DFT results

Task: estimate the PBE result for a (10-10)-oriented Ti<sub>2</sub>AlC MAX phase surface (13.3 Å film).
Answer: calculated band gap 0.0 eV
In the lab, bulk Ti2AlC (MAX phase, P63/mmc) shows a band gap of 0 eV (a metal, no gap).

Q: What does PBE+D3(BJ) give for ZrSnS<sub>4</sub> [P2/m]?
A: The lowest zone-centre optic mode frequency (negative when imaginary) is 39.80 cm^-1.

Task: estimate the PBEsol result for Y<sub>Al</sub> in ScAlIn<sub>2</sub>O<sub>6</sub> [R3] (1 in 4).
Answer: cell parameter a 5.342 Å, c lattice constant 14.22 Å, mean dopant-site bond length (CN = 6) 2.215 Å and atomic volume change ΔΩ/Ω<sub>0</sub> 3.647 %

Task: estimate the MACE-MPA-0 (machine-learned potential) result for Al<sub>As</sub><sup>0</sup> (site 2 of 2) in Al<sub>5</sub>P<sub>3</sub>As<sub>2</sub> [R3m] (30-atom cell, from the pure elements).
Answer: E<sub>f</sub> 2.7 eV

Task: estimate the rSCAN result for the (100) surface of LiAgF2 [Pmn21] (4.7 Å film).
Answer: ionization potential (IP) 6.2 eV

Task: estimate the r2SCAN result for P<sub>As</sub><sup>0</sup> (site 2 of 3) in Al<sub>5</sub>GaNP<sub>2</sub>As<sub>3</sub> [Cm] (36-atom cell, from the pure elements).
Answer: E<sub>f</sub> -0.3 eV

Q: What does WC give for the (100) surface of epsilon-Ag3Sn [Pmmn] (7.2 Å film)?
A: The calculated band gap is 0.0 eV.
Experimentally, bulk Ag3Sn (Pmmn) has a band gap of 0 eV (a metal, no gap).

Q: What does PBEsol give for the (110) surface of tetrataenite (NiFe) (3.5 Å film)?
A: The vacuum work function is 4.7 eV.

Task: estimate the PBEsol result for a (010)-oriented Nb<sub>2</sub>AsP surface [Imm2] (6.9 Å film) (remark: doubtful: it includes the strain energy of another functional's geometry).
Answer: γ<sub>surf</sub> 2.6 J m-2

Task: estimate the optB88-vdW result for a (010)-oriented VWSi<sub>4</sub> surface [Cmmm] (3.9 Å film).
Answer: average DOS within approximately ±0.2 eV of the Fermi level 1.152 states/eV per atom

Task: estimate the LAK result for MnFePdNi2Pt3 [Amm2].
Answer: magnetization M 1.3 μ_B/atom

Task: estimate the PBE result for LaY<sub>3</sub>Al<sub>4</sub>O<sub>12</sub> [Im-3m] (remark: doubtful: the cell and its end members may not have kept one structure).
Answer: ΔE<sub>mix</sub> vs. Pm-3m LaAlO<sub>3</sub> and Pm-3m YAlO<sub>3</sub> 3.137 meV atom⁻¹

Task: estimate the rev-vdW-DF2 result for a two-dimensional (2D) nanosheet of rhombohedral indium monoselenide (1 layer).
Answer: ionization potential (IP) 6.2 eV

Task: estimate the PBE result for a two-dimensional (2D) nanosheet of Y<sub>2</sub>C<sub>2</sub>IBr.
Answer: average DOS within approximately ±0.4 eV of the Fermi level 0.239 states/eV per atom

Task: estimate the PBEsol result for MnHg<sub>2</sub>S<sub>3</sub> [I-4m2].
Answer: cell parameter a 4.031 Å and c lattice constant 17.19 Å

Task: estimate the PBEsol result for CsCl-type cobalt monosilicide [Pm-3m].
Answer: max. atomic spin moment m<sub>s</sub> 0.517 Bohr magnetons

Q: What does PBEsol give for V<sub>S</sub><sup>0</sup> (site 4 of 5) in Zn<sub>6</sub>S<sub>5</sub>Se [P3m1] (36-atom cell)?
A: The calculated widest gap in the density of states around E<sub>F</sub> is 1.427 eV and the calculated E<sub>LUMO</sub> − E<sub>HOMO</sub> is 1.427 eV.

Q: What does rev-vdW-DF2 give for a two-dimensional (2D) nanosheet of CdCl2-type cobalt(II) chloride (2 layers)?
A: The average nearest-neighbor distance is 2.415 Å, the thickness between the outermost atoms is 8.453 Å and the avg. interlayer spacing is 5.762 Å.

Q: What does PBEsol give for Ga<sub>Si</sub> (site 1 of 2) in Mn<sub>3</sub>Fe<sub>3</sub>Si<sub>2</sub> [P-6m2] (25% Ga)?
A: The average DOS within approximately ±0.4 eV of the Fermi level is 1.048 states/eV per atom, the spin polarization near the Fermi level is 4.93 %, the net magnetic moment of the simulation cell (spin only) is 18.1 Bohr magnetons and the max. atomic spin moment m<sub>s</sub> is 1.595 Bohr magnetons.

Q: What does PBEsol give for the (110) surface of NaAgCl2 [P4/mmm] (11.0 Å film)?
A: The electron affinity (EA) is 3.7 eV.

Task: estimate the PBE result for a two-dimensional (2D) nanosheet of WSSe (remark: doubtful).
Answer: electron affinity (EA) 3.4 eV

Task: estimate the PBE result for the (10-10) surface of hcp Sc [P63/mmc] (17.2 Å film).
Answer: vacuum work function 3.5 eV
In the lab, Sc (hcp, P63/mmc) shows a work function of 3.5 eV.

Task: estimate the Stillinger-Weber (force field) result for Cd2ZnS2Se [Cm].
Answer: volume per atom 24 A^3/atom

Task: estimate the PBEsol result for the (010) surface of AuCu3Sn4 [C2/m] (4.2 Å film) (remark: doubtful).
Answer: average DOS within approximately ±0.2 eV of the Fermi level 0.373 states/eV per atom

Q: What does PBEsol give for a (11-20)-oriented CuZnSTe surface [R3m] (7.6 Å film)?
A: The ionization potential (IP) is 5.2 eV.

Task: estimate the vdW-DF result for WC-type niobium mononitride.
Answer: calculated band gap 0.0 eV
When NbN (δ, cubic, Fm-3m) is measured, the band gap is 0 eV (a metal, no gap).

Q: What does SevenNet-l3i5 (machine-learned potential) give for YLuSiGeO7 [P1]?
A: The formation enthalpy is -2.9 eV per atom.

Q: What does PBEsol give for a (10-10)-oriented Hf<sub>2</sub>CN surface [R-3m] (3.7 Å film)?
A: The vacuum work function is 3.8 eV.

Q: What does LDA give for the (11-20) surface of K4ZnP2 [R-3m] (5.7 Å film)?
A: The electron affinity (EA) is 1.8 eV.

Q: What does PBEsol give for titania(B)?
A: The volume per atom is 12 A^3/atom.
When TiO2 (P42/mnm) is measured, the volume is 10.41 Å³/atom (diffraction).

Task: estimate the PBE result for the (001) surface of cuprostibite (dicopper antimonide) (18.4 Å film) (remark: doubtful).
Answer: γ<sub>surf</sub> 0.5 J m-2

Task: estimate the r2SCAN result for Sb<sub>Ge</sub> in WGeSi [I4mm] (1 in 9) (remark: doubtful: it includes the strain energy of another functional's geometry).
Answer: substitutional energy 1.7 eV